formula	symmetry	method	volume per atom [Å³ per atom]	expt.
tetragonal Be2Rh2Eu	I4/mmm, no. 139	DFT (r2SCAN)	16.2	-
monoclinic potassium hexachlorotellurate	-	HSEsol	29.7	K2TeCl6 (Fm-3m): volume = 28.96 Å³/atom (diffraction)
tetragonal Be3S2O8Cl2	I-4, no. 82	hybrid DFT (HSE06)	13.9	-
cubic Pt3Yb	Pm-3m, no. 221	DFT (r2SCAN)	16.8	volume = 16.67 Å³/atom (diffraction)